Task: estimate the r2SCAN+rVV10 result for Cs2RbH3 (space group I4/mmm).
Answer: main component Vzz of the EFG tensor at Cs 0.77 ×10²¹ V/m², ηQ(Cs) 0.00, size of the Cs NMR quadrupolar coupling CQ 0.064 MHz, highest NQR transition frequency for Cs 0.014 MHz, main component Vzz of the EFG tensor at Rb -1.35 ×10²¹ V/m² and ηQ(Rb) 0.00

Q: What does r2SCAN give for NaSrMnH6 (space group F-43m)?
A: The main component Vzz of the EFG tensor at H is 0.75 ×10²¹ V/m², the ηQ(H) is 0.39, the size of the H NMR quadrupolar coupling CQ is 0.052 MHz and the highest NQR transition frequency for H is 0.044 MHz.

Q: What does r2SCAN give for baddeleyite-type titanium dioxide (space group P21/c)?
A: The main component Vzz of the EFG tensor at Ti is 2.70 ×10²¹ V/m², the ηQ(Ti) is 0.37, the size of the Ti NMR quadrupolar coupling CQ is 16.1 MHz and the highest NQR transition frequency for Ti is 3.40 MHz.
Measurements on TiO2 (I41/amd) find a quadrupole coupling of 4.79 MHz (for Ti, for ⁴⁹Ti, at room temperature, by nuclear magnetic resonance, on a powder). Measurements on TiO2 (P42/mnm) find a field gradient asymmetry of 0.19 (for Ti, at room temperature, by nuclear magnetic resonance, on a powder).

Q: What does r2SCAN give for SrTa4S8 (space group C2/m)?
A: The main component Vzz of the EFG tensor at Sr is -8.85 ×10²¹ V/m², the ηQ(Sr) is 0.35, the size of the Sr NMR quadrupolar coupling CQ is 65.2 MHz and the highest NQR transition frequency for Sr is 10.8 MHz.

Q: What does r2SCAN give for YSc2B6 (space group P6/mmm)?
A: The main component Vzz of the EFG tensor at Y is 0.30 ×10²¹ V/m², the ηQ(Y) is 0.00, the main component Vzz of the EFG tensor at Sc is 1.04 ×10²¹ V/m², the ηQ(Sc) is 0.00, the size of the Sc NMR quadrupolar coupling CQ is 5.51 MHz and the highest NQR transition frequency for Sc is 1.18 MHz.

Q: What does r2SCAN give for Sc5TiCu4 (space group P4/mmm)?
A: The main component Vzz of the EFG tensor at Ti is -0.04 ×10²¹ V/m², the ηQ(Ti) is 0.00, the size of the Ti NMR quadrupolar coupling CQ is 0.245 MHz and the highest NQR transition frequency for Ti is 0.053 MHz.

Q: What does r2SCAN give for BaCuSi2 (space group Pmmn)?
A: The main component Vzz of the EFG tensor at Ba is 4.09 ×10²¹ V/m², the ηQ(Ba) is 0.86, the size of the Ba NMR quadrupolar coupling CQ is 23.3 MHz, the highest NQR transition frequency for Ba is 13.0 MHz, the main component Vzz of the EFG tensor at Cu is 0.87 ×10²¹ V/m² and the ηQ(Cu) is 0.19.

Q: What does r2SCAN+rVV10 give for ordered Mg0.5Zn0.5Te (space group Pmn21)?
A: The main component Vzz of the EFG tensor at Mg is -0.088 ×10²¹ V/m², the ηQ(Mg) is 0.37, the size of the Mg NMR quadrupolar coupling CQ is 0.424 MHz, the highest NQR transition frequency for Mg is 0.124 MHz, the main component Vzz of the EFG tensor at Zn is -0.48 ×10²¹ V/m² and the ηQ(Zn) is 0.46.

Task: estimate the r2SCAN+rVV10 result for Cs2TlRhBr6 (space group Fm-3m).
Answer: main component Vzz of the EFG tensor at Cs 0.00 ×10²¹ V/m², main component Vzz of the EFG tensor at Tl 0.00 ×10²¹ V/m², main component Vzz of the EFG tensor at Rh 0.00 ×10²¹ V/m², main component Vzz of the EFG tensor at Br 40.7 ×10²¹ V/m², ηQ(Br) 0.00 and size of the Br NMR quadrupolar coupling CQ 304 MHz

Task: estimate the r2SCAN+U result for MgNiF5 (space group P21/c).
Answer: main component Vzz of the EFG tensor at Mg 1.18 ×10²¹ V/m², ηQ(Mg) 0.41, size of the Mg NMR quadrupolar coupling CQ 5.70 MHz, highest NQR transition frequency for Mg 1.66 MHz, main component Vzz of the EFG tensor at Ni -10.6 ×10²¹ V/m² and ηQ(Ni) 0.14

Task: estimate the r2SCAN result for Mg5Sn2Si2 (space group Cmce).
Answer: main component Vzz of the EFG tensor at Sn -18.7 ×10²¹ V/m², ηQ(Sn) 0.26, main component Vzz of the EFG tensor at Si 1.32 ×10²¹ V/m² and ηQ(Si) 0.29

Q: What does r2SCAN+rVV10 give for Pb2ScInBr8 (space group P2/m)?
A: The main component Vzz of the EFG tensor at Pb is -9.14 ×10²¹ V/m², the ηQ(Pb) is 0.45, the main component Vzz of the EFG tensor at Sc is 1.10 ×10²¹ V/m², the ηQ(Sc) is 0.26, the size of the Sc NMR quadrupolar coupling CQ is 5.86 MHz and the highest NQR transition frequency for Sc is 1.25 MHz.

Task: estimate the r2SCAN result for NiPtZn6 (space group Fmmm).
Answer: main component Vzz of the EFG tensor at Ni -1.73 ×10²¹ V/m², ηQ(Ni) 0.61, size of the Ni NMR quadrupolar coupling CQ 6.79 MHz and highest NQR transition frequency for Ni 3.60 MHz

Q: What does r2SCAN+rVV10 give for C18H15Cl3CoN2 (space group P-1)?
A: The main component Vzz of the EFG tensor at Co is -4.37 ×10²¹ V/m², the ηQ(Co) is 0.68, the size of the Co NMR quadrupolar coupling CQ is 44.4 MHz and the highest NQR transition frequency for Co is 9.04 MHz.

Q: What does r2SCAN give for CaCu4Ga (space group Cmmm)?
A: The main component Vzz of the EFG tensor at Ca is 2.33 ×10²¹ V/m², the ηQ(Ca) is 0.11, the size of the Ca NMR quadrupolar coupling CQ is 2.30 MHz, the highest NQR transition frequency for Ca is 0.491 MHz, the main component Vzz of the EFG tensor at Ga is 3.72 ×10²¹ V/m² and the ηQ(Ga) is 0.13.

Q: What does r2SCAN give for Sr6Au3N (space group P21/c)?
A: The main component Vzz of the EFG tensor at N is 0.87 ×10²¹ V/m², the ηQ(N) is 0.33, the size of the N NMR quadrupolar coupling CQ is 0.428 MHz and the highest NQR transition frequency for N is 0.356 MHz.

Q: What does r2SCAN give for potassium trifluoroargentate(II) (space group Pnma)?
A: The main component Vzz of the EFG tensor at K is 1.15 ×10²¹ V/m², the ηQ(K) is 0.42, the size of the K NMR quadrupolar coupling CQ is 1.68 MHz, the highest NQR transition frequency for K is 0.863 MHz, the main component Vzz of the EFG tensor at Ag is -12.6 ×10²¹ V/m² and the ηQ(Ag) is 0.04.

Task: estimate the r2SCAN result for CaYGa3O7 (space group Cmm2).
Answer: main component Vzz of the EFG tensor at Ca -4.16 ×10²¹ V/m², ηQ(Ca) 0.53, size of the Ca NMR quadrupolar coupling CQ 4.10 MHz, highest NQR transition frequency for Ca 0.853 MHz, main component Vzz of the EFG tensor at Y -12.1 ×10²¹ V/m² and ηQ(Y) 0.08

Q: What does r2SCAN+U give for RbMnW2O8 (space group C2/m)?
A: The main component Vzz of the EFG tensor at Rb is -4.75 ×10²¹ V/m², the ηQ(Rb) is 0.12, the size of the Rb NMR quadrupolar coupling CQ is 15.3 MHz, the highest NQR transition frequency for Rb is 7.69 MHz, the main component Vzz of the EFG tensor at Mn is -4.81 ×10²¹ V/m² and the ηQ(Mn) is 0.06.

Q: What does r2SCAN+rVV10 give for Ba2CaInTe5 (space group Cmc21)?
A: The main component Vzz of the EFG tensor at Ca is 0.68 ×10²¹ V/m², the ηQ(Ca) is 0.04, the size of the Ca NMR quadrupolar coupling CQ is 0.673 MHz, the highest NQR transition frequency for Ca is 0.144 MHz, the main component Vzz of the EFG tensor at In is -6.19 ×10²¹ V/m² and the ηQ(In) is 0.74.

Q: What does r2SCAN give for Zr4AuGa (space group P4/mcc)?
A: The main component Vzz of the EFG tensor at Zr is 6.61 ×10²¹ V/m², the ηQ(Zr) is 0.21, the size of the Zr NMR quadrupolar coupling CQ is 28.1 MHz, the highest NQR transition frequency for Zr is 8.36 MHz, the main component Vzz of the EFG tensor at Ga is 7.31 ×10²¹ V/m² and the ηQ(Ga) is 0.00.

Q: What does r2SCAN give for Ca2Ni4Ge3As (space group P4mm)?
A: The main component Vzz of the EFG tensor at As is 11.9 ×10²¹ V/m², the ηQ(As) is 0.00, the size of the As NMR quadrupolar coupling CQ is 89.6 MHz and the highest NQR transition frequency for As is 44.8 MHz.

Task: estimate the r2SCAN result for La3CoZn (space group C2/m).
Answer: main component Vzz of the EFG tensor at Co -9.33 ×10²¹ V/m², ηQ(Co) 0.40, size of the Co NMR quadrupolar coupling CQ 94.8 MHz, highest NQR transition frequency for Co 20.0 MHz, main component Vzz of the EFG tensor at Zn 2.25 ×10²¹ V/m² and ηQ(Zn) 0.28

Q: What does r2SCAN+rVV10 give for Cs2Cu2CdBr6 (space group C2/m)?
A: The main component Vzz of the EFG tensor at Cs is 1.31 ×10²¹ V/m², the ηQ(Cs) is 0.24, the size of the Cs NMR quadrupolar coupling CQ is 0.109 MHz, the highest NQR transition frequency for Cs is 0.023 MHz, the main component Vzz of the EFG tensor at Cu is 10.2 ×10²¹ V/m² and the ηQ(Cu) is 0.02.